| compound | symmetry | case | measured | theory | remark | highest phonon wavenumber at q = 0 (without LO–TO splitting) [cm-1] |
|---|---|---|---|---|---|---|
| Na2SbNbO6 | R-3 | - | - | SevenNet-l3i5+D3(BJ) (machine-learned potential) | without LO-TO splitting | 858 |
| Ba1 P2 Pb2 | P-3m1, no. 164 | - | - | PBEsol | without LO-TO splitting | 271 |
| K2NiO2 | I4/mmm | -3.6% biaxial strain in the (001) plane | - | PBEsol | without LO-TO splitting | 825 |
| Hf1 O6 Pb1 Sr2 | I4/m, no. 87 | - | - | SevenNet-l3i5 (machine-learned potential) | without LO-TO splitting | 729 |
| As1 Ga1 | - | +3% biaxial strain in the (001) plane, other dimensions held | unstrained As1 Ga1 (F-43m): highest zone-centre phonon = 269 cm⁻¹ (far-infrared ellipsometry) | SevenNet-0 (machine-learned potential) | without LO-TO splitting | 207 |
| 4H-Cu | P63/mmc | +1% uniaxial strain along [11-20] | - | GFN1-xTB (tight binding) | without LO-TO splitting | 149 |
| Ca3 F8 Zn1 | Cmmm, no. 65 | - | - | AM05 | without LO-TO splitting | 400 |
| B6P5As | Cm | - | - | PET-OMAD-S (machine-learned potential) | without LO-TO splitting | 789 |